formula & space group & system & lab value & theory & remark & result \\
\hline
SnSi$_{2}$O$_{6}$ & C222, no. 21 & biaxially strained by +3% in the (100) plane, cell otherwise fixed & - & rigid-ion Morse (force field) & - & ΔE vs. the undeformed cell 21.69 meV/atom; average of the two in-plane principal stresses (tension taken as positive) 6.614 GPa \\
TiSiC2 & P3m1 & - & - & optB88-vdW & - & theoretical E$_{g}$ 1.12 eV \\
Al2NP & R3m & +2.25% shear strain between [0001] and [1-100] & - & MACE-MPA-0+D3(BJ) (machine-learned potential) & without LO-TO splitting & highest-frequency Γ mode without LO–TO splitting 653 cm^-1 \\
Heusler Ni$_{2}$MnGe & - & +1.5% uniaxial deformation along [001] & - & optB88-vdW & - & DOS within ~0.2 eV of E$_{F}$ 0.688 states/eV per atom; ⟨v$_{F}$⟩ 3.890 10⁵ m/s; DOS spin polarization near E$_{F}$ -26.22 %; largest single-site spin moment (m$_{max}$) 3.258 μ_B \\
fcc Co & - & - & volume = 11.13 Å³/atom (291 K, diffraction) & r2SCAN & - & volume per atom 10.9 A^3/atom \\
bcc W & - & - & bulk modulus = 307 GPa & PBE & - & B$_{0}$ 304 GPa \\
AlNiCoTi & Pmmm, no. 47 & - & - & MACE-MPA-0 (machine-learned potential) & doubtful: it relaxed to a cell whose proportions differ from the given one's by over 8% & B$_{0}$ 168 GPa \\
AlTi$_{3}$Cu$_{4}$ & Im$\bar{3}$m, no. 229 & - & - & MACE-MPA-0 (machine-learned potential) & - & G$_{VRH}$ 24.35 GPa; VRH-averaged elastic modulus E 68.24 GPa; elastic modulus C$_{11}$ 116.5 GPa; elastic modulus C$_{12}$ 114.2 GPa; elastic modulus C$_{44}$ 75.74 GPa; Poisson's ratio from the Hill-averaged bulk and shear moduli 0.401 \\